DFT results

Calculations on Al6AsP5 (space group Cm, No. 8) (uniaxial strain ε = -2% along [001]) with r²SCAN yield a unit-cell edge length a of 6.727 Å, a b-axis lattice constant of 11.76 Å, a unit-cell edge length c of 6.607 Å, a mass density of 2.625 g/cm^3, an average nearest-neighbour interatomic distance of 2.361 Å and a distance from arsenic to the closest atom in its first coordination shell of 2.419 Å.

Calculations on In5P2Sb3 (space group Immm, No. 71) with r²SCAN yield a unit-cell edge length a of 4.000 Å, a b-axis lattice constant of 5.840 Å, a unit-cell edge length c of 21.61 Å, a mass density of 6.588 g/cm^3, an average nearest-neighbour interatomic distance of 2.830 Å and a distance from phosphorus to the closest atom in its first coordination shell of 2.668 Å.

Calculations on AmO2 (space group Fm-3m) with PBEsol yield a unit-cell edge length a of 5.319 Å, a mass density of 12.14 g/cm^3, an average nearest-neighbour interatomic distance of 2.303 Å and a shortest interatomic distance involving Am of 2.303 Å. In the lab, it shows a = 5.388 Å (fluorite) and a density of 11.68 g/cm³ (cubic, 298 K).

Calculations on gold(III) chloride (space group P2_1/c, No. 14) (uniaxial strain ε = -1.5% along [100]) with HSE06+D3 yield a unit-cell edge length a of 6.608 Å, a b-axis lattice constant of 11.21 Å, a unit-cell edge length c of 6.689 Å, a mass density of 4.465 g/cm^3, an average nearest-neighbour interatomic distance of 2.267 Å and a distance from chlorine to the closest atom in its first coordination shell of 2.241 Å. Measurements on AuCl3 (P21/c) find a = 6.57, b = 11.04, c = 6.44 Å (X-ray cell quoted from Acta Cryst. 11, on the paper's own axes). Measurements on unstrained AuCl3 (P21/c) find a density of 4.7 g/cm³.

Calculations on Mg2LaTaO6 (space group R-3) with HSE06 yield a unit-cell edge length a of 5.566 Å, a unit-cell edge length c of 14.31 Å, a mass density of 6.027 g/cm^3, an average nearest-neighbour interatomic distance of 2.042 Å, a distance from tantalum to the closest atom in its first coordination shell of 1.995 Å and a first-shell Ta bond distance (max.) of 1.995 Å.

With rVV10, we obtain for Ti2NbTe6 (space group C2/m, No. 12) a unit-cell edge length a of 17.69 Å, a b-axis lattice constant of 3.773 Å, a unit-cell edge length c of 8.221 Å, a mass density of 6.142 g/cm^3, an average nearest-neighbour interatomic distance of 2.804 Å and a β angle of the conventional unit cell of 109.8 deg.

Calculations on Si4CSn3 (space group Cm, No. 8) (at p = 1 GPa) with r²SCAN yield a unit-cell edge length a of 12.81 Å, a b-axis lattice constant of 3.918 Å, a unit-cell edge length c of 6.938 Å, a mass density of 4.640 g/cm^3, an average nearest-neighbour interatomic distance of 2.239 Å and a distance from carbon to the closest atom in its first coordination shell of 1.900 Å.

Calculations on Mo2O2ICl7 (space group P1, No. 1) with r2SCAN+rVV10 yield a unit-cell edge length a of 6.287 Å, a b-axis lattice constant of 6.495 Å, a unit-cell edge length c of 7.936 Å, a mass density of 3.433 g/cm^3, an average nearest-neighbour interatomic distance of 2.130 Å and a distance from chlorine to the closest atom in its first coordination shell of 2.290 Å.

Calculations on H4MnAs3NS6 (space group R3, No. 146) ((0001) in-plane biaxial strain of +2.25%) with HSE06 yield a unit-cell edge length a of 9.490 Å, a unit-cell edge length c of 11.22 Å, a mass density of 2.791 g/cm^3, an average nearest-neighbour interatomic distance of 1.847 Å, a distance from arsenic to the closest atom in its first coordination shell of 2.181 Å and a first-shell As bond distance (max.) of 2.324 Å. In experiments on unstrained H4MnAs3NS6 (R3), a = 9.187, c = 10.854 Å (93 K, diffraction).

With PBEsol, we obtain for AgNpCsS3 (space group Cmcm, No. 63) ((001) in-plane biaxial strain of +3.6%) a unit-cell edge length a of 4.197 Å, a b-axis lattice constant of 15.64 Å, a unit-cell edge length c of 10.17 Å, a mass density of 5.710 g/cm^3, an average nearest-neighbour interatomic distance of 2.684 Å and a distance from silver to the closest atom in its first coordination shell of 2.442 Å. As measured, AgNpCsS3 (Cmcm) has a = 4.077 Å (single crystal, 100 K, single-crystal X-ray diffraction, on the paper's own axes).

With r²SCAN, we obtain for iron trihydride (space group Pm-3m, No. 221) a unit-cell edge length a of 2.602 Å, a mass density of 5.551 g/cm^3 and an average nearest-neighbour interatomic distance of 1.840 Å.

With HSE06+D3, we obtain for molybdenum diselenide (space group P-6m2, No. 187) (at p = 2 GPa) a unit-cell edge length a of 3.241 Å, a unit-cell edge length c of 19.56 Å, a mass density of 7.108 g/cm^3, an average nearest-neighbour interatomic distance of 2.498 Å, a distance from molybdenum to the closest atom in its first coordination shell of 2.498 Å and a first-shell Mo bond distance (max.) of 2.499 Å. Measurements on MoSe2 (2H, P63/mmc) at ambient pressure find a density of 6.9 g/cm³.

Calculations on Al4RhRu2 (space group R-3m, No. 166) with r²SCAN yield a unit-cell edge length a of 4.200 Å, a unit-cell edge length c of 20.14 Å, a mass density of 6.686 g/cm^3 and an average nearest-neighbour interatomic distance of 2.507 Å.

Calculations on Ba3NiO4 (space group R-3c) with PBEsol yield a unit-cell edge length a of 7.738 Å, a unit-cell edge length c of 16.49 Å, a mass density of 6.229 g/cm^3, an average nearest-neighbour interatomic distance of 2.258 Å, a distance from oxygen to the closest atom in its first coordination shell of 1.812 Å and a first-shell O bond distance (max.) of 2.704 Å.

With r²SCAN, we obtain for In6N2P3Sb (space group Pm, No. 6) ((010) in-plane biaxial strain of -0.5%) a unit-cell edge length a of 5.658 Å, a b-axis lattice constant of 4.004 Å, a unit-cell edge length c of 12.19 Å, a mass density of 5.599 g/cm^3, an average nearest-neighbour interatomic distance of 2.360 Å and a distance from antimony to the closest atom in its first coordination shell of 2.734 Å.

With r²SCAN, we obtain for GaSiP (space group R3m, No. 160) a unit-cell edge length a of 3.842 Å, a unit-cell edge length c of 28.46 Å, a mass density of 3.526 g/cm^3 and an average nearest-neighbour interatomic distance of 2.327 Å.

With r2SCAN+D3(BJ), we obtain for SnIrTe4 (space group P2/m, No. 10) a unit-cell edge length a of 5.521 Å, a b-axis lattice constant of 4.078 Å, a unit-cell edge length c of 7.247 Å, a mass density of 8.363 g/cm^3, an average nearest-neighbour interatomic distance of 2.712 Å and a β angle of the conventional unit cell of 91.77 deg.

With r2SCAN+D3(BJ), we obtain for TaNb2S3Se3 (space group P3m1) a unit-cell edge length a of 3.425 Å, a unit-cell edge length c of 18.25 Å, a mass density of 6.266 g/cm^3 and an average nearest-neighbour interatomic distance of 2.512 Å.

With PBEsol, we obtain for InPd2Mn (space group Fm-3m, No. 225) a unit-cell edge length a of 6.308 Å, a mass density of 10.13 g/cm^3, an average nearest-neighbour interatomic distance of 2.731 Å, a distance from indium to the closest atom in its first coordination shell of 2.731 Å and a first-shell In bond distance (max.) of 2.731 Å. When it is measured, a = 6.373 Å (L2_1).

Calculations on MgCs2H4 (space group I4/mmm, No. 139) with PBEsol yield a unit-cell edge length a of 4.236 Å, a unit-cell edge length c of 14.59 Å, a mass density of 3.731 g/cm^3 and an average nearest-neighbour interatomic distance of 2.295 Å. In the lab, it shows a = 4.326, c = 14.76 Å (X-ray and neutron powder diffraction at ambient conditions).

Calculations on Cd2SrAs2 (space group P-3m1, No. 164) with r²SCAN yield a unit-cell edge length a of 4.480 Å, a unit-cell edge length c of 7.452 Å, a mass density of 5.926 g/cm^3, an average nearest-neighbour interatomic distance of 2.822 Å, a distance from strontium to the closest atom in its first coordination shell of 3.192 Å and a first-shell Sr bond distance (max.) of 3.192 Å. Experimentally, Cd2SrAs2 (P-3m1) has a = 4.46, c = 7.42 Å.

Calculations on ZrMnLi2Se4 (space group P2/m, No. 10) (spin-paired calculation) with r²SCAN yield a unit-cell edge length a of 6.247 Å, a b-axis lattice constant of 3.744 Å, a unit-cell edge length c of 6.775 Å, a mass density of 5.259 g/cm^3 and an average nearest-neighbour interatomic distance of 2.593 Å.

Calculations on Pd2SrAsP3 (space group Imm2, No. 44) ((010) in-plane biaxial strain of -0.8%) with r²SCAN yield a unit-cell edge length a of 5.641 Å, a b-axis lattice constant of 7.047 Å, a unit-cell edge length c of 7.065 Å, a mass density of 5.537 g/cm^3, an average nearest-neighbour interatomic distance of 2.396 Å and a distance from arsenic to the closest atom in its first coordination shell of 2.285 Å.

Calculations on Al3Ag7 (space group C2/m, No. 12) with r²SCAN yield a unit-cell edge length a of 14.55 Å, a b-axis lattice constant of 4.084 Å, a unit-cell edge length c of 5.696 Å, a mass density of 8.401 g/cm^3, an average nearest-neighbour interatomic distance of 2.789 Å and a β angle of the conventional unit cell of 102.4 deg.